We ran PBE+D3(BJ) on ZnO (No. 129) (remark: without LO-TO splitting) and found that its maximum zone-center phonon frequency (no LO-TO splitting) is 563 cm^-1. Experiment gives ZnO (P63mc) a highest zone-centre phonon of 551.7 cm⁻¹ (single crystal, 10 K, inelastic neutron scattering).

We ran PBEsol0 on Al3NPAs (No. 156) (under biaxial strain of +1% in the (0001) plane) and found that its theoretical direct gap E_g,dir is 0.731 eV.